DFT results

Q: What does r2SCAN+rVV10 give for PBr4Cl5 (#1)?
A: The volume is 30.6 Å3/atom.

Task: estimate the r2SCAN meta-GGA result for Pb3WO6 (#1).
Answer: calculated density 9.19 g/cm3 and cohesion energy 5.07 eV per atom

Q: What does r2SCAN meta-GGA give for Ca4MgCdSb4 (Cm)?
A: The net magnetization is 0.00 μ_B/atom.

Q: What does HSE06 hybrid DFT give for K2CuMnF8 (P4/m)?
A: The computed band-gap energy is 2.96 eV.

Task: estimate the DFT (PBE) result for HfTa4Ge3B (Cmcm).
Answer: net magnetization 0.00 μ_B/atom

Q: What does r2SCANh give for LiLuMo2O8 (#119)?
A: The net magnetization is 0.00 μ_B/atom.

Q: What does PBEsol+DMFT at 600 K with a fixed double counting, paramagnetic give for SmMnCoSiC (#38) (remark: 4f levels left out; 4f moments left out)?
A: The energy gap from paramagnetic DMFT is 0.0 eV, the DMFT mass enhancement is 2.2, the linear specific-heat coefficient γ (DMFT, per f.u.) is 38.6 mJ/(mol K²), the instantaneous local moment from dynamical mean-field theory is 2.28 Bohr magnetons and the DMFT persistent local moment is 1.3 Bohr magnetons.

Q: What does DFT (PBE) give for K4WZnP4 (#23)?
A: The calculated density is 3.09 g/cm3, the energy relative to competing phases is 25 meV per atom and the cohesion energy is 3.12 eV per atom.

Task: estimate the DFT (PBE) result for LiSm2AuO6 (P21/c) (no spin).
Answer: calculated density 8.12 g/cm3

Task: estimate the diffusion Monte Carlo on cohesion (with LDA's fixed nodes, against r2SCAN) result for BeSi4As2 (#141).
Answer: diffusion Monte Carlo correction to the cohesive energy -0.06 eV per atom

Q: What does G0W0@r2SCAN, before the exciton give for MgSiF6 (R-3)?
A: The computed Eg (G0W0, no excitonic correction) is 13.70 eV.

Task: estimate the r2SCAN+rVV10 result for TlSnF3 (#4).
Answer: enthalpy of formation -2.24 eV per atom

Task: estimate the r2SCAN meta-GGA result for Li2GeAs2 (#15).
Answer: enthalpy of formation -0.43 eV per atom

Q: What does r2SCAN meta-GGA give for RhPb2 (#64)?
A: The volume is 23.2 Å3/atom.
In experiments on RhPb2 (I4/mcm), the volume is 21.64 Å³/atom (diffraction).

Task: estimate the r2SCAN meta-GGA result for Cr2MnN (#20) (spin-paired calculation).
Answer: calculated density 7.32 g/cm3, cohesion energy 3.75 eV per atom and electronic density of states at the Fermi level N(EF) 1.188 per eV per atom

Q: What does r2SCAN meta-GGA give for U2PtSi3 (Pmm2)?
A: The enthalpy of formation is -0.71 eV per atom.

Q: What does DFT (PBE) give for PbF4 (C2/c)?
A: The net magnetization is 0.00 μ_B/atom.

Q: What does r2SCAN+rVV10 give for CsMn2PSe (#107)?
A: The largest altermagnetic band splitting is 0.97 eV, the average altermagnetic spin splitting is 0.385 eV and the altermagnetic (AM) stabilisation energy ΔE = min(E_non-AM) − min(EAM) is 1.5 meV per magnetic atom.

Task: estimate the HSE06 hybrid DFT result for Tl2GeBr6 (#225).
Answer: computed band-gap energy 1.23 eV

Q: What does DFT (PBE) give for Mg5As2O10 (#2)?
A: The elastic shear modulus is 65.3 GPa and the Young's modulus (Y) is 163 GPa.

Task: estimate the r2SCAN+U result for ferric arsenate (#14).
Answer: enthalpy of formation -1.52 eV per atom

Task: estimate the r2SCAN+D3 result for (Se2S6)(I2) (#15).
Answer: volume 31.9 Å3/atom

Task: estimate the r2SCAN meta-GGA result for W4FeCoB4 (#83).
Answer: computed band-gap energy 0.00 eV

Task: estimate the r2SCAN meta-GGA result for Zr3Si (Pm-3n).
Answer: calculated density 6.24 g/cm3, cohesion energy 5.79 eV per atom and electronic density of states at the Fermi level N(EF) 1.12 per eV per atom